Computed values

cubic Mg₂Sn, pressure: 1 GPa by LDA (remark: without LO-TO splitting) => maximum zone-center phonon frequency (no LO-TO splitting) 228 cm^-1; vs expt.: Mg2Sn (antifluorite, Fm-3m) at ambient pressure: highest zone-centre phonon 221 cm⁻¹ (ceramic, 300 K, Raman spectroscopy)
hexagonal NiSe (space group P6₃/mmc, No. 194), pressure: 2.5 GPa by GGA-PBEsol => mean atomic volume 14.5 Å^3/atom; vs expt.: NiSe (P63/mmc) at ambient pressure: volume 15.55 Å³/atom (diffraction)
zinc-blende Si₀.₅Ge₀.₅, (001) biaxial strain, ε = -0.8% by GW (G₀W₀@PBE) => computed min. direct gap 2.657 eV
SrPbAsI (space group R3m, No. 160) by GLLB-SC => computed min. direct gap 2.459 eV
ordered RuGe₀.₂₅Si₀.₇₅ (space group R3, No. 146) by HSEsol (remark: doubtful: the step to a band edge, which was taken from another method's bands, may not hold here) => computed min. direct gap 0.693 eV
ordered MgSn₀.₅Ge₀.₅N₂ (space group Pc, No. 7), (001) biaxial strain, ε = -1% by PET-OMat-S (machine-learned potential) => mean atomic volume 13.0 Å^3/atom
2H-WTe2 (space group P63/mmc) by rev-vdW-DF2 (remark: doubtful) => mass per unit volume 9.541 g/cm3; vs expt.: WTe2 (orthorhombic, Pmn21): density 9.43 g/cm³ (298 K)
NdLaCo₁₀ (space group Pmmm, No. 47) by GGA-PBE => lattice parameter a 3.963 Å, unit-cell edge length b 4.972 Å, c lattice constant 8.691 Å, mass per unit volume 8.460 g/cm3, ⟨d_NN⟩ 2.505 Å, shortest La–neighbor distance in the first coordination shell 2.915 Å
YGa₃Al₂N₆ (space group P3m1, No. 156) by r²SCAN => computed min. direct gap 2.591 eV
RbAgCuBr₄ (space group I4̄m2, No. 119) by GGA-PBEsol => D(E) averaged from about 0.2 eV below to about 0.2 eV above E_F 0.186 states/eV per atom
LiOH (space group P4/nmm, No. 129) by GW (G₀W₀@PBE) => computed electronic band gap 7.46 eV
ordered Y₂Al₀.₅Ga₀.₅N₃ (space group Cm, No. 8) by LAK (remark: doubtful) => hole conductivity effective mass (directional harmonic mean) 2.697 m_e
WMoS4, sheet by GGA-PBE => ionization potential (IP) 5.84 eV
RbLaF₄ (space group R3̄m, No. 166), (0001) biaxial strain, ε = +0.8% by optB88-vdW (remark: doubtful) => hole conductivity effective mass (directional harmonic mean) 5.138 m_e
L10 CoPt (space group P4/mmm), no spin by GGA-PBEsol => mean atomic volume 12.5 Å^3/atom; vs expt.: CoPt (P4/mmm): volume 13.34 Å³/atom (diffraction)
Ni₄AuCuSn₂ (space group R3̄m, No. 166) by LDA (remark: doubtful: it includes the strain energy of another functional's geometry) => E_form -0.12 eV atom⁻¹
MgZnO2 (space group R3m), +2.4% biaxial strain in the (0001) plane by PET-OMat-S (machine-learned potential) => mean atomic volume 12.7 Å^3/atom
Hg4STe2Se (space group Pmm2) by Stillinger-Weber (force field) => mean atomic volume 29.9 Å^3/atom
Mn₃Co₃Pt₂ (space group P4mm, No. 99), [110] axis strained by +2.4%, remaining dimensions unchanged by r²SCAN (remark: not the ground state) => D(E) averaged from about 0.2 eV below to about 0.2 eV above E_F 0.550 states/eV per atom, spin polarisation of the electronic states near the Fermi level -39.28 %, largest local magnetic moment (spin contribution) 3.890 μB
KNa₂Mn₂F₇ (space group I4/mmm, No. 139) by PBE+U => net spin moment 0.00 μB per atom
BaSc₄Si₃ (space group P4/mmm, No. 123) by SevenNet-l3i5 (machine-learned potential) => mean atomic volume 24.2 Å^3/atom
ordered Si₀.₅Sn₀.₅ (space group Cm, No. 8) by MACE-MPA-0 (machine-learned potential) => mean atomic volume 27.2 Å^3/atom
RuIrNiCu (space group Pmm2), -1% uniaxial strain along [100] by GGA-PBE => lattice parameter a 2.660 Å, unit-cell edge length b 3.735 Å, c lattice constant 5.186 Å, mass per unit volume 13.40 g/cm3, ⟨d_NN⟩ 2.572 Å, shortest Ni–neighbor distance in the first coordination shell 2.574 Å
Ge₂SbInTe₅ (space group P3m1, No. 156) by HSE => computed electronic band gap 0.45 eV
rock-salt ScP by LAK => mean atomic volume 19.3 Å^3/atom; vs expt.: volume 18.74 Å³/atom (diffraction)
GeWS3Se (space group P3m1) by rev-vdW-DF2 => D(E) averaged from about 0.2 eV below to about 0.2 eV above E_F 0.346 states/eV per atom
CaCo₂O₄ (space group Pnma, No. 62), under uniaxial strain of -0.5% in the [100] direction by PET-OMat-S (machine-learned potential) => mean atomic volume 9.6 Å^3/atom
Co₂NiCu (space group Imm2, No. 44), sheared by +1.2% between the [100] and [010] axes by MACE-MPA-0 (machine-learned potential) => E_strain 0.321 meV/atom, τ_shear 0.766 GPa
BaFeGe (space group Pnma) by GGA-PBE => E_form -0.24 eV atom⁻¹
rock-salt GeS (space group Fm3̄m, No. 225) by rev-vdW-DF2 => mass per unit volume 4.391 g/cm3, ⟨d_NN⟩ 2.705 Å, lattice parameter a 5.410 Å, shortest Ge–X distance (X any atom) 2.705 Å; vs expt.: GeS (amorphous): density 3.31 g/cm³ (red-brown form, specific gravity)
Pr₂CuO₄ (space group I4/mmm, No. 139) by PET-OMat-S (machine-learned potential) => mean atomic volume 14.2 Å^3/atom; vs expt.: volume 13.69 Å³/atom (diffraction)
orthorhombic ZnSiN₂ by mBJ => computed electronic band gap 4.48 eV